First-principles data

Task: estimate the r2SCAN+rVV10 result for PbPoSe₃ in R3m, No. 160.
Answer: V/N 29.3 A^3/atom

Task: estimate the G₀W₀@r2SCAN result for Ba₃CaMg₅Bi₆ in P31m, No. 157 (start: r²SCAN).
Answer: smallest direct energy gap from single-shot GW with r²SCAN orbitals and eigenvalues 1.42 eV and difference between the direct and fundamental band gaps (G0W0 from r2SCAN) 0.00 eV

Q: What does r²SCAN give for MgNi3O6 in Cmmm?
A: The enthalpy of formation is -1.39 eV/atom.

Q: What does r2SCAN+rVV10 give for MoNOF7 in P1?
A: The V/N is 12.2 A^3/atom.

Task: estimate the r²SCAN result for Li₂WMo₃N₆ in P6₃/mcm, No. 193.
Answer: crystal density 8.39 g cm⁻³, cohesive energy 5.46 eV/atom and Fermi-level density of states 0.137 per eV per atom

Q: What does r²SCAN give for spinel cadmium aluminate?
A: The enthalpy of formation is -2.69 eV/atom.
In experiments on it, the formation enthalpy is -1917 kJ/mol, or -2.838 eV/atom (298 K, Kubaschewski's thermochemical tables).

Q: What does r²SCAN give for cubic diamond (carbon) (ISPIN = 1)?
A: The crystal density is 3.54 g cm⁻³ and the cohesive energy is 7.50 eV/atom.
When C (diamond, Fd-3m) is measured, the density is 3.52 g/cm³ (natural) and the cohesive energy is 7.42 eV per atom (Born-Haber cycle).

Task: estimate the r2SCAN+rVV10 result for the BaY₃(O₂)F₉(112̄0) surface in P6̄m2, No. 187 (remark: perhaps lowered by a distortion).
Answer: surface formation energy 0.84 J/m²